Crystal & Symmetry & Case & expt. & Method & Remark & Theoretical minimum direct energy gap [eV] \\
\hline
α-LiGaO$_{2}$ & - & -0.5% [0001] uniaxial strain & unstrained LiGaO2 (orthorhombic, Pna21): band gap = 5.6 eV & DFT (r2SCAN) & - & 4.963 \\
Sr3HfTi2O9 & P4/mmm & - & - & DFT-PBE & - & 2.117 \\
2H-CuInO$_{2}$ & P6$_{3}$/mmc, no. 194 & - & - & HSEsol & - & 2.612 \\
ordered W$_{0.5}$Mo$_{0.5}$Se$_{2}$ & P$\bar{6}$m2, no. 187 & - & W0.5Mo0.5Se2 (alloy, P63/mmc): smallest direct gap = 1.6 eV (80 K, reflectance) & rev-vdW-DF2 & - & 1.288 \\
SiGe & Cc & -1% biaxial strain in the (010) plane & - & DFT-PBE & - & 0.463 \\
InSe & - & 2D form, in-plane ε$_{xx}$ = ε$_{yy}$ = +1.5% & - & PBE+D3(BJ)+SOC & - & 1.165 \\
half-Heusler LiZnP & - & with the lattice vectors of LiZnAs & - & DFT (LDA) & - & 1.171 \\
LiHNb$_{2}$O$_{6}$ & R3, no. 146 & - & - & DFT-PBEsol & - & 3.207 \\
CsLiH4SO5 & Cm & -1.5% biaxial strain in the (001) plane & - & DFT (LDA) & - & 4.825 \\
Pb2HfZrO6 & R3m & - & - & HSE06@PBE & doubtful: the step to a band edge, which was taken from another method's bands, may not hold here & 4.500 \\
TlGaTe$_{2}$ & - & 2D form & - & DFT-PBE & - & 0.699 \\
HfPtS$_{2}$Se$_{2}$ & P2/m, no. 10 & - & - & r2SCAN+rVV10 & - & 0.864 \\
ordered MgSn$_{0.5}$Si$_{0.5}$N$_{2}$ & I$\bar{4}$, no. 82 & +1.5% [100] uniaxial strain & - & HSE06@PBE & - & 3.782 \\
YScIn$_{2}$N$_{4}$ & R$\bar{3}$m, no. 166 & -4.5% [11$\bar{2}$0] uniaxial strain & - & DFT (r2SCAN) & - & 2.200 \\
ordered In$_{0.25}$Sc$_{0.5}$Al$_{0.25}$N & I$\bar{4}$m2, no. 119 & - & - & DFT-PBE & - & 1.566 \\
HfSnO4 & P-4m2 & - & - & GW (G₀W₀@PBE) & - & 3.346 \\